compound; space group; system; functional; remark; result; experimental value
α-SnSe; Pnma; +0.75% uniaxial strain along [001]; r2SCAN+rVV10; -; "hole mass (harmonic mean over directions) 0.326 m_e; energy relative to the unstrained cell 0.071 meV/atom; uniaxial stress, positive in tension 0.124 GPa"; unstrained SnSe (orthorhombic Pnma (layered, black-phosphorus-like)): hole mass 0.2 m_e (Shubnikov-de Haas oscillations)
Sb3S2; I4/mmm, no. 139; -; optB88-vdW; -; density of states within about 0.2 eV of the Fermi level 0.641 states/eV per atom; -
HfSc3Ru6Ni2; R3m, no. 160; -; PET-OMat-S (machine-learned potential); -; "shear modulus (Hill average) 63.60 GPa; Young's modulus (Hill average) 171.3 GPa; elastic constant C11 285.5 GPa; elastic constant C12 179.8 GPa; elastic constant C13 111.9 GPa; elastic constant C33 300.5 GPa"; -
V4WC4O; R-3m, no. 166; -; HSEsol; -; calculated band gap 0.00 eV; -
MnSnGe; I4mm; spins 90° spiral; PBEsol; doubtful; energy relative to the parallel start 89.77 meV per Mn atom; -
Pb6S5Se; C2/m, no. 12; +0.8% uniaxial strain along [100]; HSE06; -; "longest distance from Se to its first shell of neighbours 3.064 Å; mean transverse strain -0.238 %"; -
LaPtPdIn; P6_3mc, no. 186; -; PBEsol+SOC; -; density of states within about 0.2 eV of the Fermi level 0.513 states/eV per atom; -
YSi2 (yttrium disilicide); P6/mmm, no. 191; -; r2SCAN; -; volume 19.1 Å³ per atom; volume 17.71 Å³/atom (diffraction)
Cs4InCuAs2; C2/m; -; PET-OMAD-S (machine-learned potential); -; formation energy -0.22 eV per atom; -
HgMoF6; R-3, no. 148; -; HSE06; -; calculated band gap 0.98 eV; -
Ag3AlGa2S6; P31c, no. 159; +2.4% uniaxial strain along [11-20]; r2SCAN; doubtful: the result may have an error that comes from the set-up or the analysis; mean electron effective mass 0.42 electron masses; -
Li3AcBi2; P-3m1, no. 164; -; PBEsol; -; bulk modulus 38 GPa; -